MoBeB in Pnma by DFT-r2SCAN => G 180 GPa, Young's modulus E 437 GPa
Ni₂HfGa in No. 225 by DFT-r2SCAN => average volume per atom 13.7 Å³/atom [experiment: volume = 13.81 Å³/atom (diffraction)]
LaZnSn in No. 187, compare: structure by PBEsol against the same structure => PBEsol energy relative to the lower-energy structure in its trial report 33 meV/atom
KRhF₄ in No. 15 by DFT-r2SCAN => calculated band-gap energy 1.43 eV